compound & space group & system & experiment & theory & remark & result \\
\hline
HfPtCuZn & F-43m & on the lattice of TaPtCuZn & - & r²SCAN & - & mean distance to the nearest neighbour 2.670 Å; mean distance from the Hf site to its 8 nearest neighbours 2.670 Å \\
SnZn$_{2}$Zr$_{2}$ & Cmmm & - & - & r²SCAN & - & density of states within about 0.2 eV of the Fermi level 0.452 states/eV per atom; Drude plasma energy (mean over directions) 3.103 eV; resistivity times mean free path, ρλ (mean over directions) 22.39 10⁻¹⁶ Ω m² \\
MgScAu2Si2 & P-6m2 & - & - & GGA-PBEsol & - & lowest optical phonon at the zone centre (negative if imaginary) 78.51 cm⁻¹ \\
Zn$_{2}$SrP$_{2}$ & P$\bar{3}$m1 & at 12 GPa & Zn2SrP2 (P-3m1) at ambient pressure: a = 4.1 Å (powder, Guinier X-ray diffraction) & GGA-PBEsol & - & lattice constant a 3.890 Å; lattice constant c 6.689 Å; density 5.311 g/cm³; mean distance to the nearest neighbour 2.451 Å; shortest distance from Zn to its first shell of neighbours 2.345 Å; longest distance from Zn to its first shell of neighbours 2.419 Å \\
MgCaSr$_{2}$O$_{4}$ & I$\bar{4}$m2 & - & - & SG4 & doubtful: the cell and its end members may not have kept one structure & energy of mixing from SrCaO2 and SrMgO2 in the I41/amd structure 25.18 meV/atom \\
RbCsTeF$_{4}$Br$_{2}$ & I$\bar{4}$m2 & - & - & HSE12 & - & energy of mixing from Rb2TeF4Br2 and Cs2TeF4Br2 in the I4/mmm structure 2.565 meV/atom \\
SnMg$_{4}$Te$_{5}$ & Immm & - & - & HSE06 & - & calculated smallest direct gap 1.390 eV \\
cupric sulfate & I$\bar{4}$ & on the lattice of AgSO4 & - & r²SCAN & doubtful: the cells may be in different spin or electronic states, so their differences needn't come from the stated change & lowest optical phonon at the zone centre (negative if imaginary) 131.7 cm⁻¹ \\
Mo6AlSn & Pm-3 & - & - & TM & - & energy of formation -0.15 eV/atom \\
AuAg$_{2}$MnS$_{4}$ & I$\bar{4}$2m & +0.5% biaxial strain in the (001) plane & - & HSE06 & - & density of states within about 0.2 eV of the Fermi level 0.330 states/eV per atom; spin polarisation near the Fermi level 77.35 %; largest spin moment on one atom 3.831 μB \\
CdGeTeO$_{6}$ & P312 & - & - & MACE-MPA-0 (machine-learned potential) & - & shear modulus (Hill average) 50.80 GPa; Young's modulus (Hill average) 133.0 GPa; elastic constant C11 249.9 GPa; elastic constant C12 120.2 GPa; elastic constant C13 59.20 GPa; elastic constant C33 138.1 GPa \\
Cu$_{2}$Rh$_{4}$Sc$_{2}$B & I4/mmm & - & - & HSE06 & - & calculated band gap 0.00 eV \\
CuAuBa$_{2}$P$_{2}$ & P$\bar{6}$m2 & - & - & HSE06 & - & calculated band gap 0.00 eV \\
ZrAl3-type Pd3In & I4/mmm & +2% biaxial strain in the (100) plane, other dimensions held & - & OFR2 & - & energy relative to the unstrained cell 12.64 meV/atom; mean in-plane stress, positive in tension 6.483 GPa \\
AlGa$_{3}$In$_{3}$As$_{7}$ & R3m & on the lattice of In3Ga3AlSb7 & - & r²SCAN & - & calculated band gap 0.00 eV \\
Zn$_{3}$MgNa$_{2}$K$_{2}$P$_{4}$ & Fmm2 & +3% uniaxial strain along [100], other dimensions held & - & GGA-PBEsol & - & lowest optical phonon at the zone centre (negative if imaginary) 92.20 cm⁻¹ \\
LiYO$_{2}$ & P6$_{3}$/mmc & - & - & r²SCAN & - & mean electron mass 0.53 m_e \\
TaGeSe$_{2}$ & P$\bar{6}$m2 & - & - & GGA-PBEsol & - & density of states within about 0.2 eV of the Fermi level 0.433 states/eV per atom; mean Fermi velocity 4.337 10⁵ m/s; shear modulus (Hill average) 29.33 GPa; Young's modulus (Hill average) 77.59 GPa; elastic constant C11 142.1 GPa; elastic constant C12 38.87 GPa \\
α-copper indium selenide & - & at 4 GPa & CuInSe2 (chalcopyrite, I-42d) at ambient pressure: band gap 1.04 eV (300 K) & mBJ & - & calculated band gap 0.60 eV \\
HfAu & P4/nmm & - & a = 3.46 Å (TiCu type (B11)) & r²SCAN & - & density 16.17 g/cm³; lattice constant a 3.492 Å; lattice constant c 6.326 Å; mean distance from the Hf site to its 12 nearest neighbours 3.092 Å \\
LiKTe & P6$_{3}$/mmc & - & - & GGA-PBEsol & - & lowest optical phonon at the zone centre (negative if imaginary) 54.05 cm⁻¹; mean electronic relative permittivity 4.498; mean linear thermal expansion coefficient at 300 K 24.36 10⁻⁶/K; thermal expansion coefficient across the c axis at 300 K 21.56 10⁻⁶/K; thermal expansion coefficient along the c axis at 300 K 29.97 10⁻⁶/K; mean Grüneisen parameter at 300 K 1.022 \\
ordered Ge$_{0.375}$Si$_{0.625}$ & R3m & -0.8% uniaxial strain along [0001] & - & PET-OMAD-S (machine-learned potential) & - & lowest optical phonon at the zone centre (negative if imaginary) 55.27 cm⁻¹ \\
ordered Ge$_{0.25}$Si$_{0.75}$ & P$\bar{4}$m2 & at 0.5 GPa & - & r²SCAN & - & volume 20.6 Å³/atom \\
TcBa$_{2}$H$_{7}$ & Cm & +2.25% shear strain between [001] and [010] & - & GGA-PBEsol & - & lowest optical phonon at the zone centre (negative if imaginary) 59.36 cm⁻¹ \\
ZnMnCl$_{2}$ & C2/m & on the lattice of MnHgCl2 & - & GGA-PBEsol & - & net moment 0.00 μB/atom \\
Ga$_{2}$SbBi & P$\bar{4}$m2 & - & - & GGA-PBEsol & - & bulk modulus 46 GPa \\
TiNi2 & Fd-3m & - & - & HSEsol & - & lowest optical phonon at the zone centre (negative if imaginary) -84.19 cm⁻¹ \\
Zn$_{2}$K$_{3}$CsSe$_{4}$ & Cm & - & - & r²SCAN & - & static permittivity 8.6 \\
carborundum & Imm2 & at 5 GPa & SiC (27-layer polytype, R3m) at ambient pressure: volume 10.34 Å³/atom (diffraction) & vdW-DF2 & - & volume 11.4 Å³/atom \\
MgCu2SnTe4 & P-42m & - & - & LDA & without LO-TO splitting & top optical phonon 294 cm-1 \\
MgCdO2 & I-42d & - & - & r²SCAN & - & bulk modulus 118 GPa \\
cobalt distannide & I4/mcm & - & a = 6.361, c = 5.452 Å (C16 (CuAl2 type), X-ray diffraction) & r²SCAN & - & lattice constant a 6.311 Å; lattice constant c 5.428 Å; density 9.106 g/cm³; mean distance to the nearest neighbour 2.715 Å; mean distance from Co to its 10 nearest neighbours 2.715 Å \\